Compound & Symmetry & Case & measured & Method & Remark & Result \\
\hline
Pt2Ga3 & P-3m1 & (10-10) surface & - & r2SCAN+rVV10 & - & surface energy 1.36 J/m2 \\
Si: silicon with 2 Si removed, in charge state +1, structure 17d414 & - & - & - & DFT (r2SCAN) & - & energy from the start -1.65 eV \\
Lu$_3$SbSe$_6$(001) surface & Fdd2, no. 43 & - & - & r2SCAN+rVV10 & - & surface energy 0.52 J/m2 \\
Li$_{11}$Rh$_7$Pt$_4$Ga$_{22}$ & C2/m, no. 12 & - & - & DFT (r2SCAN) & - & formation energy -0.60 eV/atom \\
fourfold vacancy in ZrO2 at Δμ(O) = −1 eV & - & - & - & VASP (PBEsol, Makov-Payne) & Fermi level 2 eV below the conduction edge & formation energy 3.40 eV \\
Cr(III)-doped Cs$_2$NaInF$_6$ pressurized to 2 GPa & - & - & - & our DFT code and PySCF (periodic CASCI) & - & ²E level 1.944 eV; Stokes shift of ⁴T2 0.497 eV; emission energy 1.340 eV \\
Sc$_3$PtGa$_3$Ge$_2$ & P$\bar{6}$2m, no. 189 & hydrogen in an interstitial position (H$_{\mathrm{i}}$) & - & DFT (r2SCAN) & - & binding energy of one added H atom -0.61 eV; volume that one added H atom takes up 3.9 Å³; change of the cell's net moment with one H atom added 0.00 μB \\
AcSBr & P6$_3$mc, no. 186 & - & - & hybrid DFT (HSE06) & - & theoretical band gap 4.30 eV \\
GaAs, doped with 10^20 cm⁻³ Be, grown at 900 °C with anion share 0.65 & - & - & - & VASP (PBEsol with hybrid band edges) & in holes, at the solubility limit & log10 of the doping limit per cm³ 20.24 \\
α-lithium gallate & - & - & LiGaO2 (Pna21): volume = 10.75 Å³/atom (diffraction) & DFT (r2SCAN) & - & volume 8.8 Å³/atom \\
Mg2ZnO3 & P-3m1 & (01-12) surface & - & DFT (r2SCAN) & - & ionization energy 5.21 eV \\
Sr2RuH6 & Fm-3m & interstitial H & - & r2SCAN, against HSE06's band edges & - & defect's deepest level, from the nearer band edge 0.90 eV; interstitial hydrogen's donor level below the conduction-band bottom 0.90 eV; defect's acceptor level, above the valence-band top 2.75 eV \\
IrPtSi(100) surface & Pnma, no. 62 & - & - & DFT (r2SCAN) & - & surface energy 2.18 J/m2 \\
KRh$_2$P$_2$ & I4/mmm, no. 139 & - & - & r2SCAN+rVV10 & - & formation energy -0.83 eV/atom \\
RbSr$_4$Ge$_5$ & Cmcm, no. 63 & - & - & DFT (PBE) & - & volume 30.9 Å³/atom \\
Rh6Ir4Pt & C2/m & - & - & DFT (r2SCAN) & - & volume 14.0 Å³/atom \\
Y$_2$MgOs(100) surface & Fm$\bar{3}$m, no. 225 & - & - & r2SCAN+rVV10 & - & surface energy 1.17 J/m2 \\
BeCN2 & Pnma & - & - & r2SCAN+rVV10 & - & density 2.65 g/cm³; energy above competing phases 51 meV/atom; cohesive energy 5.89 eV/atom \\
UTaO$_5$F & P2$_1$/m, no. 11 & - & - & r2SCAN+rVV10 & - & volume 15.1 Å³/atom \\
NV⁻ in diamond at (−1.4, +0.4, +1)% strain & - & - & - & our DFT code (PBE, 216 sites) & - & zero-field splitting D 2404 MHz; rhombic splitting E 8.81 MHz; contact coupling a of ¹³C at C1 126 MHz \\
Sr$_2$NiMnO$_6$ & P$\bar{3}$m1, no. 164 & - & - & r2SCAN+U & - & density 5.25 g/cm³; energy above competing phases 33 meV/atom \\
WTeO6 & R-3 & - & - & r2SCAN+D4 & - & net magnetic moment 0.00 μB/atom \\
ThRu$_3$Si$_2$ & P6/mmm, no. 191 & compare: mixture & - & RPBE & - & volume in RPBE 16.82 Å³ per atom; formation energy in RPBE -0.723 eV per atom \\
arsenic-doped silicon (6×10¹⁴ cm⁻³) at a strain of +0.1% & - & - & - & VASP (PBEsol) & the next with an even envelope & splitting to the next level 6.18 meV \\